| Crystal | Space group | Case | Method | Remark | Result | observed |
|---|---|---|---|---|---|---|
| pentaniobium trisilicide | Fmmm, #69 | Mg_Si center (9-fold site), 1 of 12 replaced | r2SCAN | - | lattice parameter a 9.366 angstrom; unit-cell edge length b 9.347 angstrom; c-axis lattice parameter 11.89 angstrom; avg. dopant–NN distance (9 neighbors) 2.669 angstrom; relative change in mean atomic volume 1.044 % | - |
| SrZnGa (112̄0) surface | P6₃/mmc, #194 | 4.5 Å thick | r2SCAN+SOC | doubtful: it includes the strain energy of another functional's geometry | E_surf 0.85 J m-2 | - |
| chromium selenide bromide | P3m1, #156 | - | r2SCAN+rVV10 | - | lowest ω_opt(Γ) (< 0 if imaginary) 124.7 1/cm | - |
| KAuSe | Cmcm, #63 | - | HSE06 | - | lattice parameter a 6.578 angstrom; unit-cell edge length b 8.136 angstrom; c-axis lattice parameter 7.076 angstrom; ρ_calc 5.526 g cm⁻³; ⟨d_NN⟩ 2.734 angstrom; separation of the closest pair of atoms 2.433 angstrom | a = 6.494, b = 8.107, c = 6.672 Å (diffraction, on the paper's own axes) |
| PtAg₃ | R3̄m, #166 | - | MACE-MPA-0 (machine-learned potential) | - | formation energy -0.02 eV per atom | - |
| Cs₂Li₃Br₅ (010) surface | C2/m, #12 | 6.5 Å thick | PBEsol | - | E_surf 0.18 J m-2 | - |
| La₂SbSe | P4/mmm, #123 | neutral V_La center (next to 4 Sb and 2 Se), 32-site supercell | r2SCAN | doubtful | DOS near E_F (about ±0.4 eV) 0.361 states/eV per atom | - |
| Co₅Pt₂ (001) surface | C2/m, #12 | 11.4 Å thick | r2SCAN | - | work function Φ 4.53 eV | - |
| Hf₅Sb₃ | Fmmm, #69 | neutral Sb_Hf center (4-fold site), 32-site supercell | optPBE-vdW | - | DOS near E_F (about ±0.4 eV) 0.483 states/eV per atom | - |
| MgP₂H₁₀O₁₀ | P1̄, #2 | Sb_P center, 1 of 4 replaced | ωB97X | - | theoretical largest gap near E_F 10.50 eV; theoretical gap between the highest occupied and lowest unoccupied levels 10.50 eV | - |
| InGa₂As₂Sb (100) surface | Imm2, #44 | 6.3 Å thick | PBEsol | doubtful: the gap is so narrow that the bands may be crossed or inverted | theoretical band gap E_g 0.12 eV | - |
| Zr3PtCu2Al3 | P-62m | (10-10) surface, 11.4 Å film | r2SCAN | - | ⟨d_NN⟩ 2.565 angstrom; geometric slab thickness excluding atomic radii 10.13 angstrom; separation of the closest pair of atoms 2.465 angstrom | - |
| HfIrGe | P6₃mc, #186 | neutral Hf_Ge center, 36-atom host supercell, chemical potentials taken from the elemental phases | HSE06 | doubtful: it includes the strain energy of another functional's geometry | energy of formation 0.81 eV | - |
| silver aluminium sulfide (100) surface | Pna2₁, #33 | 6.6 Å thick | HSE06 | - | ⟨d_NN⟩ 2.282 angstrom; geometric slab thickness excluding atomic radii 3.895 angstrom; separation of the closest pair of atoms 2.221 angstrom | - |
| BaMgS2 | - | (001) film, about 9 Å thick (on the ordered crystal's own axes) | WC | - | valence band maximum below the vacuum level 4.15 eV | - |
| Nb₆Mo₅Pt | C2/m, #12 | neutral Nb_Mo center (site 3 of 3), 24-atom host supercell, chemical potentials taken from the elemental phases | PBEsol | - | energy of formation 0.10 eV | - |
| V8Cr | I4/mmm | (100) surface, 13.3 Å film | HSE03 | - | DOS near E_F (about ±0.2 eV) 0.911 states/eV per atom | - |
| ZrNiBi | Cmcm, #63 | - | rVV10 | without LO-TO splitting | ω_max(Γ) 244 1/cm | - |
| NbSe4 | P4/mcc | (100) surface, 17.6 Å film | HSE06 | - | theoretical band gap E_g 0.00 eV | - |
| Zr₂S₃Se | C2/m, #12 | - | LDA | - | electron band mass 0.49 m_0 | - |
| SrAu2Sn2 | P21/m | (010) surface, 6.9 Å film | PBEsol | - | E_surf 0.78 J m-2 | - |
| RhPt₈Al₂ | C2/m, #12 | - | r2SCAN | - | atomic volume 14.8 Å³ per atom | - |
| Ti₅Ni₃Pd₃Al | Imm2, #44 | - | PBEsol | - | atomic volume 13.9 Å³ per atom | - |
| CuInSiTe₄ | I4̄, #82 | Se_Te center, 1 of 20 replaced | LDA | doubtful: it includes the strain energy of another functional's geometry | energy of substitution -0.39 eV | - |
| K₂PbZrSe₄ | P2/m, #10 | - | LDA | - | theoretical largest gap near E_F 0.363 eV; theoretical gap between the highest occupied and lowest unoccupied levels 0.363 eV | - |
| PbTa₂V₂O₁₁ | R3̄m, #166 | - | PBEsol | - | formation energy -2.52 eV per atom | - |
| hexagonal GeSb4Te7 | P-3m1 | Pt substituting for Sb (site 1 of 2), 1 in 16 | PBEsol | doubtful: it includes the strain energy of another functional's geometry | energy of substitution 0.69 eV | - |
| Hf₂GaC | R3m, #160 | neutral Ga_C center, 28-site supercell | HSE06 | - | DOS near E_F (about ±0.4 eV) 0.311 states/eV per atom | - |
| Fe₇Co | P6̄m2, #187 | - | SevenNet-l3i5 (machine-learned potential) | without LO-TO splitting | ω_max(Γ) 392 1/cm | - |
| Ti₄GeC₂P | P6̄m2, #187 | neutral V_C center, 32-atom host supercell, chemical potentials taken from the elemental phases | r2SCAN | - | energy of formation 3.07 eV | - |
| CdMg₅O₆ | Cm, #8 | - | r2SCAN | - | electron band mass 0.36 m_0 | - |
| ullmannite-type IrSbSe | P213 | (001) surface, 6.2 Å film | r2SCAN | - | valence band maximum below the vacuum level 4.98 eV | - |